GaTeCl in Pnma was studied in DD-r2SCANH with spin-orbit coupling, where its calculated band gap equals 3.46 eV.

CdZnO2 in Pna21 was studied in DFT-r2SCAN, where its calculated band gap equals 0.48 eV.

vanadium antimonate (VSbO₄) in C2/c was studied in DFT-HSE06, where its calculated band gap equals 2.91 eV.

Within r2SCANh, AgBi₈Sc₇(BO₃)₁₆ in P1̄ is found to have a calculated band gap of 1.60 eV.

Within r2SCAN+D4, Sb(TeO3)Cl in Pnma is found to have a calculated band gap of 3.77 eV.

Ba3GeNb32O56 in Pm was studied in DFT-HSE06, where its calculated band gap equals 0.87 eV.

Within DFT-HSE06, HgMoO4 in C2/c is found to have a calculated band gap of 3.52 eV.

Nb₃Sb₂Te₅ in Pn3̄m was studied in DFT-HSE06, where its calculated band gap equals 1.14 eV.

Experiment gives Al0.5Ga1.5O3 (alloy, monoclinic beta, C2/m) a band gap of 5.15 eV (film, XPS energy loss onset). Ga₃AlO₆ (gallium aluminum oxide) in Pna2₁ was studied in DFT-r2SCAN, where its calculated band gap equals 3.66 eV.

Within r2SCAN0, CsAg₇Bi₈F₃₂ (cesium silver bismuth fluoride) in P4/mmm (no spin) is found to have a calculated band gap of 5.07 eV.

Within r2SCAN+U, Sr₂TaVO₆ (strontium tantalum vanadium oxide) in I4/m is found to have a calculated band gap of 0.77 eV.

Within r2SCANh, Cs₂K₃Li₃BaMgNi₂As₄S₄ in P1̄ is found to have a calculated band gap of 1.32 eV.

mercury(II) metavanadate (HgV₂O₆) in Pbca was studied in r2SCAN+rVV10, where its calculated band gap equals 2.30 eV.

magnesium sulfate (MgSO₄) in I4̄ was studied in HSEsol, where its calculated band gap equals 7.48 eV.

Within DFT-HSE06, SbAs₃O₆ in P2₁2₁2₁ is found to have a calculated band gap of 3.59 eV.

Within HSE06+D3, Au2Mo4S9 in P21 is found to have a calculated band gap of 1.04 eV.